Calculated properties

## Mn2Nb2O9 (space group C2/m, No. 12)
r²SCAN+U results
largest atomic moment: 2.57 μB
magnetisation: 0.00 T
lead of parallel spins over the best other order: -1 meV per magnetic atom

## Be2VN3 (space group Cmc21, No. 36)
r2SCAN results
density: 3.55 g/cm³
energy above competing phases: 44 meV/atom
cohesive energy: 5.53 eV/atom

## Co2Ge3Se8 (space group I-4, No. 82)
r2SCAN results
largest altermagnetic splitting: 0.57 eV
mean altermagnetic splitting: 0.097 eV
lead of the best altermagnetic order over the best other: 0.5 meV per magnetic atom

## (PH3S)(PH3Se) (space group P21, No. 4)
r²SCAN+D4 results
formation energy: -0.05 eV/atom

## Li7Sn (space group Fm-3m, No. 225)
PBE results
density: 1.86 g/cm³
cohesive energy: 1.97 eV/atom
states at Fermi level: 0.39 per eV per atom

## Y2VO5 (space group C2/c, No. 15)
r²SCAN+U results
computed least direct gap: 1.30 eV

## Li2MnI4 (space group Cmmm, No. 65)
r²SCAN+rVV10 results
largest atomic moment: 4.55 μB
magnetisation: 0.00 T
lead of parallel spins over the best other order: -3 meV per magnetic atom

## RbAgUS3 (space group Cmcm, No. 63)
r2SCAN results
volume: 26.5 Å³/atom
expt.: volume 25.76 Å³/atom (153 K, diffraction)

## TlSrI3 (space group Pnma, No. 62)
r²SCAN+rVV10 results
density: 5.56 g/cm³
energy above competing phases: -1 meV/atom
cohesive energy: 3.20 eV/atom

## Cs3AuF6 (space group I4/m, No. 87)
r²SCAN+rVV10 results
formation energy: -2.34 eV/atom

## RbAgCuF6 (space group C2/c, No. 15)
r2SCAN results
largest altermagnetic splitting: 0.13 eV
mean altermagnetic splitting: 0.031 eV
lead of the best altermagnetic order over the best other: 10.4 meV per magnetic atom

## WB3P5 (space group P63mc, No. 186)
r2SCAN results
bulk modulus: 165 GPa